First-principles data

cubic PbCl2 [No. 225], (110) face, 7.3 Å thick by DFT-PBEsol => electron affinity (EA) 3.44 eV
InP, (110) face, 10.4 Å thick by HSE06@PBE => electron affinity (EA) 3.89 eV [observed: electron affinity 4.38 eV (single crystal, (110) face, photoelectric threshold minus gap)]
monoclinic W2MoS6 [No. 8], two-dimensional (2D) nanosheet, layer number N = 1 by HSE06@PBE => electron affinity (EA) 3.51 eV
trigonal In3NP2 [No. 156], (11-20) face, 7.9 Å thick by DFT-r2SCAN => electron affinity (EA) 4.45 eV
SnSi3 [Pmma], (100) surface, 4.0 Å film, hydrogen-capped by DFT-PBEsol => electron affinity (EA) 3.22 eV
2H-MoTe2 [P63/mmc], sheet, 1 layer by DFT (LDA) => electron affinity (EA) 3.94 eV [observed: MoTe2 (P63/mmc): electron affinity 4.14 eV (film, 5.6 nm, UPS valence edge combined with the Tauc gap)]
LiZnP, (110)-oriented slab, thickness of about 14 Å, with substitution of the outermost Li by Cu by DFT-r2SCAN => electron affinity (EA) 4.06 eV
monoclinic Bi2InSbS6 [No. 8], two-dimensional (2D) nanosheet, layer number N = 1 by HSE06@PBE (remark: doubtful) => electron affinity (EA) 4.81 eV
rhombohedral InGaSeTe [No. 160], two-dimensional (2D) nanosheet, layer number N = 1 by optB88-vdW (remark: doubtful) => electron affinity (EA) 4.70 eV
Ge6Si [C2/m], (001) surface, 9.2 Å film, hydrogen-capped by PBE0@PBE => electron affinity (EA) 3.05 eV
rhombohedral PbSnSSe [No. 160], (11-20) face, 4.2 Å thick by DFT-PBEsol => electron affinity (EA) 3.41 eV
3R-MoS2 [No. 160], two-dimensional (2D) nanosheet, N = 5 layers by r2SCAN+rVV10 (remark: doubtful) => electron affinity (EA) 4.62 eV [observed: MoS2 (P63/mmc): electron affinity 4 eV]
rhombohedral GaInO3 [No. 148], (0001) face, 18.8 Å thick by DFT-PBEsol => electron affinity (EA) 4.54 eV
monoclinic HfSSe [No. 10], two-dimensional (2D) nanosheet, layer number N = 1 by PBE+D3(BJ) => electron affinity (EA) 5.15 eV
rock-salt MgS [No. 225], (110) face, 9.2 Å thick by DFT-PBEsol => electron affinity (EA) 3.53 eV
orthorhombic SrSnS3 [No. 62], (010) face, 7.7 Å thick by DFT-r2SCAN => electron affinity (EA) 4.19 eV
trigonal InGaBP3 [No. 156], (11-20) face, 3.7 Å thick by PBE+D3 => electron affinity (EA) 3.85 eV
chalcopyrite MgSiP2, (110) face, 8.1 Å thick by DFT-r2SCAN => electron affinity (EA) 4.23 eV
tetragonal Sr2HfTiO6 [No. 87], (100) face, 5.7 Å thick by DFT-PBE => electron affinity (EA) 1.82 eV
SnPt2S6 [P-31m], sheet, 1 layer by r2SCAN+D3(BJ) => electron affinity (EA) 4.43 eV
monoclinic AgP2 [No. 14], (001) face, 10.7 Å thick by HSE06+D3(BJ) (remark: doubtful: the step to a band edge, which was taken from another method's bands, may not hold here) => electron affinity (EA) 5.05 eV
ZnO, (10-10) face, 11.2 Å thick by HSE06@PBE => electron affinity (EA) 4.78 eV [observed: electron affinity 4.6 eV (single crystal, (10-10) face, sputtered and annealed, extrapolated to time zero after annealing, ARUPS)]
HfS2 [P63/mmc], sheet, 1 layer by PBE+D3(BJ) => electron affinity (EA) 5.81 eV
Al3GaP4 [Cm], (010) surface, 9.6 Å film by DFT-PBEsol => electron affinity (EA) 4.04 eV
monoclinic BiSbSeTe2 [No. 12], two-dimensional (2D) nanosheet, N = 2 layers by DFT (LDA) => electron affinity (EA) 4.80 eV
AlN, (10-10) face, 10.8 Å thick by TPSS => electron affinity (EA) 2.82 eV [observed: AlN (P63mc): electron affinity 1.9 eV]
zinc-blende CdS [F-43m], (110) surface, 12.6 Å film by vdW-DF-cx => electron affinity (EA) 4.68 eV [observed: CdS (P63mc): electron affinity 4.8 eV (single crystal, photoemission)]
rhombohedral InGaS2 [No. 160], two-dimensional (2D) nanosheet, layer number N = 1 by PBE0@PBE (remark: doubtful) => electron affinity (EA) 3.84 eV
WMoO6 [Pmc21], sheet, 1 layer by rVV10 (remark: doubtful) => electron affinity (EA) 7.01 eV
rhombohedral BaHfO2 [No. 160], (11-20) face, 5.6 Å thick by DFT-PBE => electron affinity (EA) 2.11 eV
Sr2NF, (11-20)-oriented slab, ~8 Å slab cut parallel to the {110} planes of the cubic parent structure by DFT-HSE06 => electron affinity (EA) 1.61 eV
orthorhombic ScAlN2 [No. 33], (010) face, 10.3 Å thick by r2SCAN+rVV10 => electron affinity (EA) 1.82 eV